First-principles data

LiNbOsPb in F-43m, no. 216 (keeping the LiNbOsSn lattice) was studied in HSE, where its calculated direct band gap equals 1.871 eV.
Within MS2, Ge2NiPtZr2 in P-4m2, no. 115 is found to have a calculated band gap Eg of 0.40 eV.
Within GGA-PBEsol, Zn2GeSiN4 in I-42m (-2% uniaxial strain along [001]) is found to have an E_strained − E_unstrained of 2.766 meV/atom and a uniaxial normal stress (compression negative) of -3.780 GPa.
MgGaBi in F-43m was studied in WC (remark: doubtful: the gap is so narrow that the bands may be inverted), where its harmonic average of the effective mass of holes over crystal directions equals 0.084 m_e.
Within DD-PBE0, F7KY2 in Cmmm, no. 65 is found to have a calculated band gap Eg of 12.09 eV.
Cs2F5Zn in P4/mmm, no. 123 ((001) plane strained biaxially by -2%) was studied in GGA-PBEsol (remark: doubtful: the average over energy may be far from the value at the Fermi level itself, and can even change the other way), where its density of states N(E) averaged over approximately EF ± 0.2 eV equals 0.853 states/eV per atom.
Within r²SCAN, CdGaInSe2Te2 in C2, no. 5 (under 1 GPa pressure) is found to have a calculated direct band gap of 1.466 eV.
MoRu in Pm-3m, no. 221 was studied in HSE, where its net spin moment equals 0.73 μ_B/atom.
Within MS2, IrPdCuGa in F-43m is found to have a density of states N(E) averaged over approximately EF ± 0.2 eV of 0.359 states/eV per atom and an average Fermi velocity of 5.567 10⁵ m/s.
CuC2NH2Br in P-1 (+2.4% biaxial strain in the (010) plane, other dimensions held) was studied in r²SCAN+D3(BJ) (remark: without LO-TO splitting), where its top zone-centre optical mode equals 3189 cm⁻¹.
Within EV93, CdHgS4Zn2 in R3m, no. 160 is found to have an electron effective mass of 0.17 m_e.
Within MACE-MPA-0 (machine-learned potential), O4SbY in P21/c, no. 14 is found to have a softest optical mode frequency at q = 0 (negative if unstable) of 81.65 cm⁻¹.
AlAs4In2Sc in R3m, no. 160 was studied in r²SCAN+D3(BJ)-ATM, where its calculated direct band gap equals 1.241 eV.
Within HSE, O2Si in I4/m, no. 87 (remark: without LO-TO splitting) is found to have a top zone-centre optical mode of 995 cm⁻¹. When O2Si (P42/mnm) is measured, the highest zone-centre phonon is 966.2 cm⁻¹ (Raman).
Al4HfNb in F-43m, no. 216 was studied in GGA-PBEsol, where its room-temperature resistivity equals 20.5 μΩ cm.
MgPt6Al in P4/mmm was studied in DFT-LDA, where its heat of formation equals -0.66 eV atom⁻¹.
Within TM, HgMgSe2 in I-42d, no. 122 (-1% [001] uniaxial strain) is found to have an E_strained − E_unstrained of 0.175 meV/atom and a uniaxial normal stress (compression negative) of -0.199 GPa.
AlNi2 in Cmc21, no. 36 was studied in r²SCAN, where its heat of formation equals -0.31 eV atom⁻¹.
HgPb2S5Sn2 in R-3m, no. 166 was studied in HSE, where its calculated band gap Eg equals 0.68 eV.
HgMg3Mn2Se6 in P3m1, no. 156 was studied in mTASK (remark: not the ground state), where its calculated band gap Eg equals 1.68 eV.
As2Ga2InN in Cm, no. 8 was studied in r²SCAN, where its K0 equals 85 GPa.
CuIn2O4 in P4/ncc, no. 130 was studied in GGA-PBEsol (remark: not the ground state), where its heat of formation equals -1.26 eV atom⁻¹.
Within HSE, AgMgSn2Sr in I-4m2, no. 119 (+3% [001] uniaxial strain) (remark: without LO-TO splitting) is found to have a top zone-centre optical mode of 224 cm⁻¹.
Within MACE-MPA-0 (machine-learned potential), KPSn in R3m, no. 160 is found to have a heat of formation of -0.38 eV atom⁻¹.
L12 Pt3Pb in Pm-3m was studied in DFT-LDA (remark: without LO-TO splitting), where its top zone-centre optical mode equals 161 cm⁻¹.
In2GaTe3 in P-3m1 (+2% biaxial strain in the (0001) plane) was studied in r²SCAN, where its ab-plane electron-phonon resistivity at 300 K equals 43.57 μΩ cm, its 300 K lattice-scattering resistivity along c equals 44.08 μΩ cm, its electron-phonon coupling constant λ equals 0.814 and its electronic MFP λe (T = 300 K) equals 4.119 nm.
CsCaTlF4 in I4mm was studied in PET-MAD-S 1.6 (machine-learned potential) (remark: without LO-TO splitting), where its top zone-centre optical mode equals 418 cm⁻¹.
Within r²SCAN+D3(BJ), BNaO4V in I-4, no. 82 is found to have a net spin moment of 0.14 μ_B/atom.
Within SevenNet-l3i5 (machine-learned potential), CsI2K2ORb in I4mm, no. 107 is found to have a K0 of 12 GPa.
Within LMBJ, CuGaO2 in Pna21, no. 33 is found to have a calculated direct band gap of 0.498 eV. Measurements on CuGaO2 (Pna21) find a band gap of 1.47 eV (powder, diffuse reflectance absorption edge).
Within r²SCAN+D3(BJ), CaO2Sr in P4/mmm, no. 123 is found to have a static relative permittivity of 22.7.
C2NNbTi2 in P3m1, no. 156 was studied in SCAN, where its density of states N(E) averaged over approximately EF ± 0.2 eV equals 0.318 states/eV per atom.